Calculated properties

Y5Al3 (P6_3/mcm, hexagonal) was studied in GGA-PBE, where its volume equals 27 Å³/atom.
LuCuFeO4 (Cm, monoclinic) was studied in r2SCAN+U, where its volume equals 12 Å³/atom.
Within HSE06, Bi2TiO5 (I4mm) is found to have a calculated band gap of 3.0 eV.
Within PBEsol+DMFT at 600 K, Li4NiRh3O8 (R-3m, rhombohedral) (double counting: following, kelvin: 600) is found to have a magnetic ions' share of the states at the poorer edge of the gap by DMFT, taken as 0 if there is no gap or a wide band sets it of 0.0 %.
WNi2Ir (Pmn2_1, orthorhombic) was studied in r²SCAN, where its formation energy equals -0.2 eV/atom.
ZnMnBr4 (R-3m) was studied in r2SCAN+U+rVV10, where its density equals 4.70 g/cm³ and its energy above competing phases equals 25 meV/atom.
Cr2O3 (R32) was studied in r2SCAN+U, where its volume equals 10 Å³/atom. When Cr2O3 (R-3c) is measured, the volume is 9.66 Å³/atom (diffraction).
diamond cubic Sn was studied in r²SCAN, where its volume equals 35 Å³/atom. As measured, Sn (Fd-3m) has a volume of 34.19 Å³/atom (diffraction).
Ti7F27 (P1, triclinic) was studied in r2SCAN+U, where its calculated band gap equals 1.6 eV.
Within GGA-PBE, SrPdSb (Pnma, orthorhombic) is found to have a volume of 25 Å³/atom.
FeF3 (R3, rhombohedral) was studied in r2SCAN+U, where its calculated band gap equals 3.9 eV.
MgAl2H8 (P1, triclinic) was studied in r2SCAN+rVV10, where its formation energy equals -0.1 eV/atom. Experiment gives MgAl2H8 (P-3m1) a formation enthalpy of -70.6 kJ/mol (at 298.15 K).
Ta2Fe (Fddd, orthorhombic) was studied in GGA-PBE, where its volume equals 16 Å³/atom.
Within HSEsol, K2HgSnAs2 (Ibam, orthorhombic) is found to have a volume of 30 Å³/atom.
Li2CrO3 (Cmcm) was studied in r2SCAN+U, where its volume equals 10 Å³/atom.
ScOCl (R-3m) was studied in r2SCAN+rVV10, where its volume equals 16 Å³/atom.
Within r2SCAN+U+rVV10, NiMn2Cl6 (P2/m, monoclinic) is found to have a calculated least direct gap of 2.34 eV.
MnFeCoAs (F-43m) was studied in r²SCAN, where its largest atomic moment equals 3.11 μB, its magnetisation equals 1.27 T, its size of the spin polarisation at Fermi level equals 99 % and its lead of parallel spins over the best other order equals 105 meV per magnetic atom.
Within r²SCAN, RbNaTiO3 (C2/c, monoclinic) is found to have a magnetic moment of 0.0 μB/atom.
CsFeSiO4 (P6_3, hexagonal) was studied in GGA-PBE, where its largest atomic moment equals 3.57 μB, its magnetisation equals 0.00 T and its lead of parallel spins over the best other order equals -33 meV per magnetic atom.
Within HSE06, MnF3 (C2/c, monoclinic) is found to have a largest atomic moment of 3.27 μB, a magnetisation of 0.85 T and a lead of parallel spins over the best other order of 0.0 meV per magnetic atom. In the lab, it shows an ordered moment of 4 μB (monoclinic, for Mn, 4.2 K).
Within r2SCAN+rVV10, TlLuS2 (R3m, rhombohedral) (remark: the crystal is unstable) is found to have an energy to give off solid S of 1.72 eV per atom.
MnPd2Zn (I4/mmm, tetragonal) was studied in r²SCAN, where its density equals 9.61 g/cm³, its energy above competing phases equals 3 meV/atom, its cohesive energy equals 3.78 eV/atom and its states at Fermi level equals 0.15 per eV per atom.
ScWB4 (Immm) was studied in r²SCAN, where its formation energy equals -0.7 eV/atom.
Within r²SCAN, ZrFeH3 (Cmcm, orthorhombic) is found to have a largest atomic moment of 1.23 μB, a magnetisation of 0.00 T, a size of the spin polarisation at Fermi level of 0.0 % and a lead of parallel spins over the best other order of -40 meV per magnetic atom.
K8Ni2Mo3O16 (P1, triclinic) was studied in r2SCAN+U, where its calculated least direct gap equals 2.03 eV.
Cs2NaNbSn5 (Cmcm, orthorhombic) was studied in GGA-PBE, where its formation energy equals -0.2 eV/atom.
LiSrZr2F11 (C2/m) was studied in r²SCAN, where its volume equals 15 Å³/atom.
Y2CuGaTe4 (R3m) was studied in r2SCAN+rVV10, where its magnetic moment equals 0.0 μB/atom.
Within r²SCAN, Zr3Cd2B4 (P-3m1) is found to have a shear modulus of 70.6 GPa and a Young's modulus of 181 GPa.
KCrCl3 (C2/c, monoclinic) was studied in r2SCAN+U+rVV10, where its formation energy equals -1.7 eV/atom. In the lab, KCrCl3 (phase not stated) shows a formation enthalpy of -203.7 kcal/mol.
CaEr2Se4 (P2/m) was studied in r2SCAN+rVV10, where its density equals 5.99 g/cm³ and its energy above competing phases equals 13 meV/atom. Experimentally, CaEr2Se4 (rhombohedral CaHo2Se4 type) has a density of 5.88 g/cm³ (X-ray density).